First-principles data

Compound, Space group, Theory, Bulk modulus [GPa], expt.
trigonal ScHf₃N₂, "P3̄m1, #164", r2SCAN, 158, -
orthorhombic Ca₂AlCrO₅, "Ima2, #46", r2SCAN+U, 149, -
rhombohedral TlS, "R3̄m, #166", r2SCAN+rVV10, 50, "bulk modulus = 47.5 GPa (α-NaFeO2 type (TlS II), polycrystal, 298 K, high-pressure X-ray diffraction)"
tetragonal MgVRhIr, "P4mm, #99", r2SCAN, 174, -
S, P212121, r2SCAN+rVV10, 10, "S (orthorhombic, Fddd): bulk modulus = 7.7 GPa"
tetragonal CrN, "I4/m, #87", r2SCAN, 88, CrN (Pnma): bulk modulus = 243 GPa (zero-pressure modulus from compression)
monoclinic Ho₂Fe₂Si₂C, "C2/m, #12", r2SCAN, 112, -
triclinic Ag₂Al₁₃, "P1̄, #2", r2SCAN, 94, -